First-principles data

AlRhCuNb [P4mm] was studied in PET-MAD-S 1.6 (machine-learned potential), where its V/N equals 14.2 Å^3/atom.
TiSe3 [P21/m] was studied in r²SCAN, where its computed electronic band gap equals 0.17 eV.
BiCu2CsCl6 [R-3] (-2% [0001] uniaxial strain) was studied in RS-DDH, where its computed electronic band gap equals 4.53 eV.
SnPt6Mg [P4/mmm] (in the unit cell of MgPt6Al) was studied in GGA-PBEsol, where its room-temperature resistivity equals 21.2 micro-ohm cm.
Within LDA, 4H-SnS2 [P63mc] ([0001], [1-100] shear strain component = +5.4%) is found to have an elastic strain energy of 2.452 meV per atom and a shear stress τ of 0.570 GPa.
Within LDA, Sc2AsSe [P4/mmm] (remark: without LO-TO splitting) is found to have a highest Γ-point phonon frequency of 269 cm⁻¹.
Within HSE06+D3, Sr2TeI2 [P-3m1] (+1% equibiaxial strain in (0001)) is found to have a (0001) out-of-plane strain of -0.935 %.
Ga2AsSb [Cm] (+3% [100] uniaxial strain) was studied in HSE, where its computed electronic band gap equals 0.55 eV. In experiments on unstrained GaAs0.5Sb0.5 (alloy, F-43m), the band gap is 0.81 eV.
Within r2SCAN+D3(BJ)+SOC, ZnCuY4 [P4/mmm] (in the unit cell of Y4AgZn) is found to have an electronic density of states near the Fermi level (within about 0.2 eV) of 1.149 states/eV per atom.
BiYb2Te [R-3m] was studied in HSE, where its softest optical mode frequency at q = 0 (negative if unstable) equals 65.74 cm⁻¹.
Al2Cd2O5 [Ima2] was studied in r²SCAN (remark: without LO-TO splitting), where its highest Γ-point phonon frequency equals 822 cm⁻¹.
HfSi3C4 [P-4m2] was studied in LDA (remark: doubtful: it includes the strain energy of another functional's geometry), where its formation energy per atom equals -0.07 eV atom⁻¹.
HgCd2MgTe4 [I-42m] was studied in PET-OMAD-S (machine-learned potential), where its softest optical mode frequency at q = 0 (negative if unstable) equals 25.00 cm⁻¹, its mean κ_lat (T = 300 K) equals 1.520 W/m-K, its in-plane (⊥ c) lattice thermal conductivity at 300 K equals 1.589 W/m-K, its c-axis lattice thermal conductivity at 300 K equals 1.382 W/m-K and its κl,avg (300 K, no isotope scattering) equals 1.528 W/m-K.
Within r²SCAN, Ni2TiSi2 [I4/mmm] (pressure: 10 GPa) is found to have a softest optical mode frequency at q = 0 (negative if unstable) of 182.8 cm⁻¹.
NbVB2 [Amm2] was studied in MACE-MPA-0 (machine-learned potential), where its V/N equals 10.4 Å^3/atom.
HfNi2As2 [P-3m1] was studied in r²SCAN, where its formation energy per atom equals -0.63 eV atom⁻¹.
15R-ZnS was studied in revPBE0, where its computed electronic band gap equals 4.24 eV. When ZnS (phase not stated) is measured, the band gap is 3.68 eV (300 K).
SnAlSc6C2 [Fm-3m] was studied in M06-SX, where its electronic density of states near the Fermi level (within about 0.4 eV) equals 0.238 states/eV per atom.
Within GGA-PBEsol, Ba2SrMg2As4 [C2/m] is found to have a formation energy per atom of -1.01 eV atom⁻¹.
V2TaSiC4 [P3m1] (+2% equibiaxial strain in (10-10)) was studied in HSE, where its computed electronic band gap equals 0.00 eV.
Cu3SrSi2 [P6/mmm] (in the unit cell of SrPt3Si2) was studied in optB88-vdW, where its electronic density of states near the Fermi level (within about 0.2 eV) equals 0.457 states/eV per atom.
BaGeF6 [R-3m] was studied in vdW-DF2, where its V/N equals 14.7 Å^3/atom. Experiment gives it a volume of 13.63 Å³/atom (diffraction).
anti-Ruddlesden-Popper Ca4P2O was studied in r²SCAN, where its elastic constant C33 equals 130.9 GPa, its elastic constant C44 equals 43.55 GPa, its Hill-averaged Poisson ratio equals 0.208, its polycrystalline longitudinal sound velocity equals 7.104 km s⁻¹, its polycrystalline transverse sound velocity equals 4.312 km s⁻¹ and its elastic Debye temperature θD equals 508.2 K.
TlAl3P4 [P3m1] was studied in HSE, where its CBM effective mass equals 0.40 m₀.